{"formula": "trigonal Ge2Ga2Se5", "sg": "P-3m1", "xc": "revTPSS", "density of states within about 0.2 eV of the Fermi level [states/eV per atom]": 0.162}
{"formula": "cubic ZnCd3S4", "sg": "P-43m", "xc": "SevenNet-0 (machine-learned potential)", "shear modulus (Hill average) [GPa]": 17.57, "Young's modulus (Hill average) [GPa]": 47.73, "elastic constant C11 [GPa]": 69.34, "elastic constant C12 [GPa]": 49.47, "elastic constant C44 [GPa]": 25.73, "Poisson's ratio (Hill average)": 0.358}
{"formula": "MgCaO2", "sg": "R-3m", "case": "+2% biaxial strain in the (11-20) plane", "xc": "PBE", "volume [Å³/atom]": 12.3}
{"formula": "orthorhombic AlSc2N3", "sg": "Immm", "case": "biaxially strained by +3% in the (001) plane, cell otherwise fixed", "xc": "PBEsol", "remark": "doubtful", "electron effective mass [m_e]": 0.32}
{"formula": "orthorhombic PdCo3", "sg": "Imm2", "case": "-2.4% equibiaxial strain in (010)", "xc": "PBEsol", "longest distance from Pd to its first shell of neighbours [Å]": 2.562, "strain normal to the (010) plane [%]": 1.498}
{"formula": "Cu2ScGaO4", "sg": "P-3m1", "xc": "PBEsol", "shear modulus (Hill average) [GPa]": 50.12, "Young's modulus (Hill average) [GPa]": 135.6, "elastic constant C44 [GPa]": 22.88, "transverse speed of sound in a polycrystal [km/s]": 3.052, "elastic Debye temperature [K]": 448.9}
{"formula": "cubic perovskite magnesium titanium trioxide", "xc": "PBEsol", "calculated band gap [eV]": 1.71, "measured": "MgTiO3 (geikielite, R-3): band gap = 3.7 eV"}
{"formula": "Sc2PCl3", "sg": "P4/mmm", "xc": "revPBE", "density of states within about 0.2 eV of the Fermi level [states/eV per atom]": 0.331}
{"formula": "rhombohedral InAl3O6", "sg": "R3", "xc": "SevenNet-l3i5 (machine-learned potential)", "shear modulus (Hill average) [GPa]": 105.6, "Young's modulus (Hill average) [GPa]": 269.6, "elastic constant C11 [GPa]": 380.9, "elastic constant C12 [GPa]": 156.8, "elastic constant C13 [GPa]": 104.5, "elastic constant C33 [GPa]": 333.5}
{"formula": "rhombohedral bismuth scandium oxide", "sg": "R3c", "xc": "SevenNet-0 (machine-learned potential)", "volume [Å³/atom]": 14.1, "measured": "BiScO3 (C2): volume = 13.73 Å³/atom (diffraction)"}
{"formula": "rhombohedral VTi3C2N2", "sg": "R-3m", "case": "under uniaxial strain of +0.8% in the [0001] direction", "xc": "PBE", "mean transverse strain [%]": -0.186}
{"formula": "orthorhombic AuTe2I", "sg": "Pmma", "xc": "PBE", "remark": "doubtful", "density of states within about 0.2 eV of the Fermi level [states/eV per atom]": 0.121}